Calculations on MgTiAu2Si2 (P-6m2) with r2SCAN meta-GGA yield an atomic volume of 17 Å^3/atom.

With PET-OMAD-S (machine-learned potential), we obtain for Mo4Ir3Rh (I4/mmm) an atomic volume of 14 Å^3/atom.

With HSE06 hybrid DFT, we obtain for Lu2CuO4 (Cmce) (constrained to the La2CuO4 lattice) a calculated energy gap of 0.0 eV.

Calculations on YZn3Ni2 (Cmmm) with PET-OMat-S (machine-learned potential) yield a lowest zone-center optical phonon frequency (negative if imaginary) of 22.36 cm^-1.

With r2SCAN+SOC, we obtain for AlNiPt2 (P4/mmm) a net magnetic moment μ of 0.2 μB/atom.

With PET-OMAD-S (machine-learned potential), we obtain for Ga2AlP2As (I-4m2) a B_0 of 75 GPa.

Calculations on TaTiW2 (Fm-3m) with PBEsol+DMFT yield a maximum long-time d-shell magnetic moment in the paramagnetic phase of 0.130 μ_B, a largest unscreened (instantaneous) d-shell local moment of 1.585 μ_B and a QP mass enhancement of 1.043.

Calculations on Ga2NSb (Pmc21) (+2.4% uniaxial strain parallel to [100]) with r2SCAN meta-GGA yield a unit-cell edge length a of 3.783 Å, a unit cell dimension b of 6.556 Å, a unit cell dimension c of 6.102 Å, a ρ of 6.040 g cm⁻³, a mean nearest-neighbour distance of 2.169 Å and a minimum first-shell distance around Sb of 2.604 Å.

Calculations on Cd2Zn3Se4Te (R3m) (constrained to the Mg2Zn3Se4Te lattice) with r2SCANh yield a calculated minimum direct band gap of 0.921 eV.

With HSE06 hybrid DFT, we obtain for CdIrF6 (R-3) an atomic volume of 15 Å^3/atom.

Calculations on HfTiNbN3 (I4mm) with GGA-PBEsol yield an in-plane ρ_0 × λ (⊥ c) of 5.354 10⁻¹⁶ Ω m², a c-axis resistivity–mean free path product of 23.47 10⁻¹⁶ Ω m², a Poisson's ratio (Voigt–Reuss–Hill average) of 0.266, a longitudinal wave velocity of the polycrystalline aggregate of 7.195 km s⁻¹, an aggregate shear-wave velocity V_S of 4.064 km s⁻¹ and a Debye characteristic temperature from elastic data of 614.0 K.

With HSE06 hybrid DFT, we obtain for NbO (Pm-3m) (+3% (110) biaxial strain, out-of-plane dimension fixed) (remark: without LO-TO splitting) a highest phonon wavenumber at q = 0 (without LO–TO splitting) of 447 cm^-1.

Calculations on Pd2Si3 (P63/mmc) with HSE06 hybrid DFT yield an atomic volume of 16 Å^3/atom.

With HSEsol, we obtain for AlSb (P63/mmc) (-1% (0001) biaxial strain) an atomic volume of 22 Å^3/atom. Experimentally, unstrained AlSb (F-43m) has a volume of 28.86 Å³/atom (diffraction).

Calculations on Fe5CoAl3Si3 (Imm2) with GGA-PBEsol yield an atomic volume of 11 Å^3/atom.

With AM05, we obtain for Ag2BiAsO6 (C2) an atomic volume of 14 Å^3/atom.

Calculations on ZrPdAg2 (I4/mmm) with BEEF-vdW (remark: without LO-TO splitting) yield a highest phonon wavenumber at q = 0 (without LO–TO splitting) of 184 cm^-1.

Calculations on MgCdSc8Zr2 (I4/mmm) with r2SCAN meta-GGA (remark: without LO-TO splitting) yield a highest phonon wavenumber at q = 0 (without LO–TO splitting) of 266 cm^-1.

With GGA-PBEsol, we obtain for Ba2ZnCu (P4/mmm) (remark: without LO-TO splitting) a highest phonon wavenumber at q = 0 (without LO–TO splitting) of 106 cm^-1.

With MACE-MPA-0 (machine-learned potential), we obtain for Ba2Cd2As2O (I4/mmm) (remark: without LO-TO splitting) a highest phonon wavenumber at q = 0 (without LO–TO splitting) of 325 cm^-1.

Calculations on In2AlP3 (Cm) with GGA-PBEsol yield an E_f of -0.1 eV per atom.

Calculations on GeSiC2 (R3m) with r2SCAN meta-GGA yield a unit-cell edge length a of 3.153 Å, a unit cell dimension c of 16.17 Å, a ρ of 4.463 g cm⁻³, a mean nearest-neighbour distance of 1.774 Å, a minimum first-shell distance around Ge of 1.967 Å and a longest Ge–X distance (X = first-shell neighbor) of 1.967 Å.

Calculations on V3Te4 (P63/m) with GGA-PBEsol yield a lowest zone-center optical phonon frequency (negative if imaginary) of 56.01 cm^-1.

Calculations on CdZnS2 (Pmn21) with r2SCAN+D3(BJ) yield a calculated energy gap of 2.0 eV.